WC predicts that GaAl3As2PSb (Pm) has a volume of 24 Å³ per atom.
HSE06 gives Cs2RbCl3 (P-3m1) a calculated band gap of 6.2 eV.
r²SCAN gives Na2CaCd2Te4 (C2/m, no. 12) a lowest optical phonon at the zone centre (negative if imaginary) of -32.23 cm⁻¹, a mean electronic relative permittivity of 5.857 and a long-wavelength refractive index (mean over directions) of 2.420.
GAM gives InAl2N3 (Imm2) (+0.5% biaxial strain in the (010) plane) a volume of 12 Å³ per atom.
PBEsol+D3 predicts that Li2NaAuO (P4/mmm, no. 123) has a volume of 14 Å³ per atom.
HSE06+D3(BJ) gives ZrPt2SSe5 (P3m1, no. 156) (+2.25% uniaxial deformation along [0001]) a volume of 21 Å³ per atom.
HSE12 predicts that SrPt5 (P6/mmm, no. 191) has a volume of 19 Å³ per atom. As measured, SrPt5 (P6/mmm) has a volume of 18.35 Å³/atom (diffraction).
r2SCAN+SOC gives BaIrZn3 (I4mm, no. 107) a density of states within about 0.2 eV of the Fermi level of 0.458 states/eV per atom.
r²SCAN predicts that CoPt2NiSi2 (R3m, no. 160) (-0.75% isotropic strain within the (0001) plane) (remark: without LO-TO splitting) has a highest zone-center phonon of 402 cm⁻¹.
r2SCAN+D4 predicts that Mg2Bi2S4BrCl (Cm, no. 8) has a volume of 23 Å³ per atom.
HSE06+D3 gives β-GaS (remark: without LO-TO splitting) a highest zone-center phonon of 370 cm⁻¹. Experimentally, GaS (P63/mmc) has a highest zone-centre phonon of 357.6 cm⁻¹ (β, 298 K, A1g mode, Raman).
HISS predicts that Cl (Cmce) has a calculated band gap of 5.2 eV.
r2SCAN+D3(BJ)-ATM predicts that Sr3CaSO3 (Amm2, no. 38) has a volume of 19 Å³ per atom.
r²SCAN predicts that SrCu (R-3m) (remark: without LO-TO splitting) has a highest zone-center phonon of 174 cm⁻¹.
PBEsol gives SrMgZn2Ge2 (P-3m1, no. 164) a bulk modulus of 56 GPa.
LDA gives Au3VSSe3 (R3m, no. 160) a formation energy of -0.1 eV per atom.
LDA predicts that Sr2Zn3 (Immm, no. 71) has a formation energy of -0.2 eV per atom.
r²SCAN predicts that Eu3InO (Pm-3m, no. 221) has a density of states within about 0.2 eV of the Fermi level of 2.484 states/eV per atom, a spin polarisation near the Fermi level of 61.33 % and a largest spin moment on one atom of 6.759 μB.
AM05 gives CoFe4 (C2/m, no. 12) (remark: doubtful) a density of states within about 0.4 eV of the Fermi level of 1.558 states/eV per atom, a spin polarisation near the Fermi level of 1.18 % and a largest spin moment on one atom of 1.340 μB.
HSE06 predicts that Mg3Y2Lu (P4/mmm, no. 123) has a volume of 27 Å³ per atom.
HSE06 predicts that LiGaTe2 (I4/mcm, no. 140) has a calculated smallest direct gap of 0.781 eV. In experiments on LiGaTe2 (I-42d), the band gap is 2.41 eV.
LDA gives In4BP4Bi (Imm2, no. 44) a density of states within about 0.2 eV of the Fermi level of 0.123 states/eV per atom.
HSE06 predicts that MgLaNO (Pmc2_1, no. 26) has a calculated smallest direct gap of 2.168 eV, a shear modulus (Hill average) of 30.14 GPa, a Young's modulus (Hill average) of 81.61 GPa, a Poisson's ratio (Hill average) of 0.354, a longitudinal speed of sound in a polycrystal of 5.213 km/s and a transverse speed of sound in a polycrystal of 2.480 km/s.
PBEsol predicts that Y3ScCu4 (P4/mmm) has a lowest optical phonon at the zone centre (negative if imaginary) of 59.89 cm⁻¹.